Calculated properties

With DFT-HSE06, we obtain for a neutral native barium interstitial in Ba₆HfO₈ in Fm3̄m (30-atom simulation cell) (remark: doubtful) a total magnetization of the cell of 0.500 μB and a largest single-site spin moment (m_max) of 0.100 μB.
With MS-PBEl, we obtain for HfZr₂AuN in P4/mmm a density of electronic states g(E) within roughly 0.4 eV on either side of the Fermi level of 0.603 states/eV per atom and a mixing energy relative to Hf₃AuN and Zr₃AuN in the Pm3̄m structure of 0.186 meV/atom.
With DFT-PBEsol, we obtain for molybdenum dioxide (111) in Fm3̄m (thickness t = 8.5 Å) (remark: doubtful: two programs disagree under PBEsol) a magnetization M of 0.7 μB per atom.
Calculations on the (10-10) surface of Mo3Co3Al2 in R32 (6.0 Å film) with SOGGA yield a density of electronic states g(E) within roughly 0.2 eV on either side of the Fermi level of 1.181 states/eV per atom.
Calculations on InRhO₃ perovskite (100) (thickness t = 10.8 Å) with DFT-r2SCAN yield a γ_surf of 1.7 J m-2.
Calculations on HgCr2Se4 in I41/amd with DFT-HSE06 yield a density of electronic states g(E) within roughly 0.4 eV on either side of the Fermi level of 0.018 states/eV per atom and a largest single-site spin moment (m_max) of 3.161 μB. Experiment gives HgCr2Se4 (Fd-3m) an ordered moment of 3 μB (for Cr, 2 K, saturation magnetization per Cr ion).
Calculations on cobalt incorporated on the platinum sublattice (site 2 of 5) in CrPt₁₂Sn₃ in P4/mmm (1 in every 24 substituted) with DFT-PBEsol yield a lattice parameter a of 3.953 angstrom, a unit cell dimension c of 15.91 angstrom, a doped-site bond distance d_avg, averaged over the 12 nearest neighbours of 2.785 angstrom and a relative variation of the volume per atom of -0.841 %.
Calculations on a neutral vacancy on the nitrogen sublattice (next to 3 Mo and 3 Nb) in ZrNb₂MoN₄ in P3m1 (32-atom simulation cell) with DFT-r2SCAN yield a mean outward relaxation of the nearest neighbours around the defect of -0.019 angstrom and a maximum host-atom displacement of 0.075 angstrom.